{"compound": "Cs₂NiF₅", "space_group": "C2/m, #12", "method": "PBE+U", "cell parameter a [angstrom]": 14.55, "b lattice parameter [angstrom]": 6.070, "c [angstrom]": 7.931, "lattice parameter β (conventional cell) [degrees]": 117.5}
{"compound": "HfZrGe₂O₈", "space_group": "I4̄m2, #119", "method": "PBE0@PBE", "computed energy band gap [eV]": 6.59}
{"compound": "Si₃C₂Ge", "space_group": "P3m1, #156", "system": "external pressure of 4.5 GPa", "method": "LDA", "V/N [Å³ per atom]": 12.7}
{"compound": "α-magnesium", "system": "under biaxial strain of -2.4% in the (112̄0) plane, other dimensions fixed", "method": "PBEsol", "min. optical phonon freq. at Γ (imag. as negative) [cm^-1]": 133.9}
{"compound": "Ti₄TaN₅", "space_group": "Immm, #71", "method": "vdW-DF2", "formation energy from the elements [eV per atom]": -1.78}
{"compound": "NiSe", "system": "sheet", "method": "PBEsol", "average DOS within approximately ±0.2 eV of the Fermi level [states/eV per atom]": 1.363, "spin polarization near E_F [%]": -27.79, "maximum spin magnetic moment on a single atom [Bohr magnetons]": 0.585}
{"compound": "KScAg₄O₄", "space_group": "I4̄m2, #119", "method": "mBJ", "computed smallest valence-to-conduction band gap at the same k-point [eV]": 1.950}
{"compound": "ZrTi₃Si₄", "space_group": "P2₁/m, #11", "system": "+1.5% axial strain in the [010] direction", "method": "PBEsol", "remark": "doubtful: the average over energy may be far from the value at the Fermi level itself, and can even change the other way", "average DOS within approximately ±0.4 eV of the Fermi level [states/eV per atom]": 0.384}
{"compound": "Mn₂Ta₂O₇", "space_group": "Fd3̄m, #227", "system": "(001) in-plane biaxial strain of -0.8%", "method": "PBE", "remark": "not the ground state", "ρ_calc [g cm⁻³]": 7.084, "average nearest-neighbour interatomic distance [angstrom]": 2.041, "shortest Mn–neighbor distance in the first coordination shell [angstrom]": 2.231, "longest Mn bond length in the first coordination shell [angstrom]": 2.231, "lattice strain perpendicular to the (001) planes [%]": 0.543}
{"compound": "BaCaTi₂O₆", "space_group": "P4/mmm, #123", "method": "PET-OMat-S (machine-learned potential)", "V/N [Å³ per atom]": 12.4}
{"compound": "NiRu", "space_group": "P4/mmm, #123", "method": "r²SCAN", "V/N [Å³ per atom]": 12.1}
{"compound": "51R-SiC", "space_group": "R3m", "method": "MACE-MPA-0 (machine-learned potential)", "V/N [Å³ per atom]": 10.6, "expt.": "volume 10.34 Å³/atom (51-layer polytype, diffraction)"}
{"compound": "NbTi₃O₈", "space_group": "C2/m, #12", "method": "BLYP", "remark": "doubtful: the average over energy may be far from the value at the Fermi level itself, and can even change the other way", "average DOS within approximately ±0.4 eV of the Fermi level [states/eV per atom]": 0.360}
{"compound": "PtPd₂NiGe₄", "space_group": "Pm, #6", "system": "(001) in-plane biaxial strain of -1.5%", "method": "RPBE", "average DOS within approximately ±0.2 eV of the Fermi level [states/eV per atom]": 0.346}
{"compound": "Zr₅CN₄", "space_group": "C2/m, #12", "system": "(100) in-plane biaxial strain of +1.6%", "method": "PET-OMat-S (machine-learned potential)", "strain energy E_s [meV atom⁻¹]": 8.792, "avg. in-plane stress (+ = tension) [GPa]": 7.020}
{"compound": "NiSi", "space_group": "Pmmn", "system": "-4.5% uniaxial strain along [001]", "method": "WC", "V/N [Å³ per atom]": 11.2, "expt.": "unstrained NiSi (Pnma): volume 12.10 Å³/atom (diffraction)"}
{"compound": "Sb2S3", "space_group": "R-3m", "system": "-0.75% biaxial strain in the (0001) plane", "method": "LDA", "remark": "without LO-TO splitting", "highest optical phonon frequency at Γ [cm^-1]": 296}
{"compound": "Ga₄P₃N", "space_group": "Cm, #8", "system": "(010) in-plane biaxial strain of +1.2%", "method": "GFN1-xTB (tight binding)", "V/N [Å³ per atom]": 20.6}
{"compound": "SrHfBr₂", "space_group": "P3̄m1, #164", "method": "PBEsol", "ρ_calc [g cm⁻³]": 7.500, "average nearest-neighbour interatomic distance [angstrom]": 2.920, "cell parameter a [angstrom]": 3.471, "c [angstrom]": 9.038, "mean bond length between the Br site and its 3 nearest neighbours [angstrom]": 2.813}
{"compound": "Fe₄CoPtNi₂", "space_group": "P4/mmm, #123", "method": "PBE", "formation energy from the elements [eV per atom]": 0.00}
{"compound": "Na₂LiF₃", "space_group": "P3̄m1, #164", "system": "(0001) in-plane biaxial strain of +2%", "method": "PBEsol+D3(BJ)", "computed smallest valence-to-conduction band gap at the same k-point [eV]": 6.676}
{"compound": "Li₂NbTaSe₆", "space_group": "R3̄, #148", "method": "PET-OMAD-S (machine-learned potential)", "bulk modulus K [GPa]": 46}
{"compound": "B2 FeCo", "space_group": "Pm3̄m, #221", "method": "r²SCAN", "formation energy from the elements [eV per atom]": -0.23}
{"compound": "Zr2TiN3", "space_group": "P2/m", "method": "PET-OMat-S (machine-learned potential)", "remark": "without LO-TO splitting", "highest optical phonon frequency at Γ [cm^-1]": 575}